Calculated properties

compound; symmetry; case; method; remark; result; measured
pyrochlore Lu2Ti2O7; Fd-3m; -3% biaxial strain in the (001) plane; PBE; -; calculated Eg^dir 2.266 eV; -
Ba2SrTi3O9; Cm; (001)-plane biaxial strain: +2.25%; rigid-ion Morse (force field); doubtful; cell volume per atom 13 Å³ per atom; -
CoCu2; I4/mmm; -1% biaxial strain in the (110) plane; vdW-DF-cx; -; "electronic DOS in a window of about ±0.2 eV centered on the Fermi energy 0.854 states/eV per atom; average Fermi velocity 3.467 10⁵ m/s; spin polarization P close to the Fermi level -62.21 %; largest single-site spin moment (m_max) 1.515 μB; energy difference ΔE with respect to the unstrained lattice 1.245 meV per atom; mean biaxial stress (tension positive) -1.625 GPa"; -
GeSb2Se2Te2; -; nanosheet; HSE06@PBE; doubtful: the step to a band edge, which was taken from another method's bands, may not hold here; calculated Eg^dir 1.079 eV; -
TiNbMo4; P2/m; under an applied pressure of 1.5 GPa; r2SCAN; -; "maximum first-shell Ti–neighbour separation r_max 3.143 Å; ΔV/V0 -0.659 %"; -
ordered Sn0.5Si0.5O2; Cmmm; (001)-plane biaxial strain: -1%; PBEsol+D3(BJ); -; calculated bandgap 2.3 eV; -
In4AsN3; P-43m; uniaxial [111] strain of +2.25%; PET-MAD-S 1.6 (machine-learned potential); -; cell volume per atom 19 Å³ per atom; -
HfGe2SiO8; Pmmm; same cell size and shape as HfSn2SiO8; r2SCAN; -; orientationally averaged effective hole mass (harmonic average) 1.949 m₀; -
AuInSe2; P3m1; -; RPBE+D3; -; calculated bandgap 0.0 eV; -
MgSnTa2O8; Amm2; -0.5% biaxial strain in the (010) plane; r2SCAN; -; calculated Eg^dir 2.720 eV; -
ordered Ca0.5Sr0.5TiO3; P4/mmm; -; r2SCAN; -; cell volume per atom 12 Å³ per atom; -
In2PSb; R-3m; -; PET-OMat-S (machine-learned potential); without LO-TO splitting; highest-frequency Γ mode without LO–TO splitting 171 cm^-1; -
BaGe; Cmcm; on the lattice of BaPb; PBEsol; -; electronic DOS in a window of about ±0.2 eV centered on the Fermi energy 0.332 states/eV per atom; -
sphalerite ZnSe; -; -; PBE0; -; calculated Eg^dir 2.977 eV; band gap = 2.7 eV (zincblende, 298 K)
ZnTe; P6_3mc; -; LDA; -; cell volume per atom 27 Å³ per atom; ZnTe (F-43m): volume = 28.08 Å³/atom (diffraction)
Mn6In2CN; P4/mmm; -1.5% biaxial strain in the (001) plane, other dimensions held; PET-OMat-S (machine-learned potential); -; "energy difference ΔE with respect to the unstrained lattice 3.426 meV per atom; mean biaxial stress (tension positive) -3.444 GPa"; -
CdI2-type HfSe2; -; (0001)-plane biaxial strain: -1.5%; rev-vdW-DF2; -; min. optical phonon freq. at Γ (imag. as negative) 97.27 cm^-1; -
BaZnF4; R-3m; under an applied pressure of 15 GPa; GLLB-SC; -; calculated bandgap 8.4 eV; -
Cu2CdSnO4; C2/m; +1.5% biaxial strain in the (001) plane; PBEsol; -; calculated bandgap 0.0 eV; -
Ge3Si3N8; Pm; +1% uniaxial strain along [100]; PBE; -; "a-axis length 7.951 Å; b-axis lattice constant 3.014 Å; cell parameter along the c axis 7.896 Å; ρ_calc 4.208 g/cm³; nearest-neighbor distance averaged over all atoms 1.782 Å; shortest center-to-vertex distance in the Si coordination polyhedron 1.742 Å"; -
ScAlN2; R-3m; -; LDA; -; "ρ_calc 4.348 g/cm³; nearest-neighbor distance averaged over all atoms 2.096 Å; a-axis length 3.011 Å; cell parameter along the c axis 14.59 Å; mean distance between the aluminum site and the 6 closest atoms 2.068 Å"; -
Sc2Te3; -; nanosheet, uniaxial strain εxx = +2%, x ∥ shortest lattice vector; PBE; -; min. optical phonon freq. at Γ (imag. as negative) 44.23 cm^-1; -
Sr2IrO4; I4/mmm; under an applied pressure of 6 GPa; PBE; -; electronic DOS in a window of about ±0.2 eV centered on the Fermi energy 0.525 states/eV per atom; -
NaMgNdHg; F-43m; uniaxial [001] strain of +1%; PBEsol; not the ground state; magnetization M 1.0 μ_B/atom; -
In7AlAs6Sb2; Pm; -; r2SCAN+D3(BJ); doubtful: it includes the strain energy of another functional's geometry; E_f -0.3 eV/atom; -
ordered ZnGa1.5Al0.5O4; R-3m; (0001)-plane biaxial strain: +0.75%; PBEsol; -; "a-axis length 5.922 Å; cell parameter along the c axis 14.21 Å; ρ_calc 5.713 g/cm³; nearest-neighbor distance averaged over all atoms 1.956 Å; shortest center-to-vertex distance in the Zn coordination polyhedron 1.964 Å; maximum first-shell Zn–neighbour separation r_max 1.983 Å"; -
CSiO4; F-43m; -; PBEsol; -; E_f -1.8 eV/atom; -
KYZn6P5; I4mm; -; SevenNet-0 (machine-learned potential); -; cell volume per atom 20 Å³ per atom; -
BaSrZr2O6; P4/mmm; +1.2% biaxial strain in the (001) plane; PBEsol; -; lattice strain perpendicular to the (001) planes -0.549 %; -
Rb2SiF6; Fm-3m; uniaxial [111] strain of -1%; PBEsol; -; calculated bandgap 7.3 eV; -
InGa2YN4; P-42m; -; PBE; -; electron effective mass m* 0.16 m₀; -
ordered Hf0.5Zr0.5GeO4; Pmm2; -; PET-MAD-S 1.6+D3(BJ) (machine-learned potential); -; cell volume per atom 11 Å³ per atom; -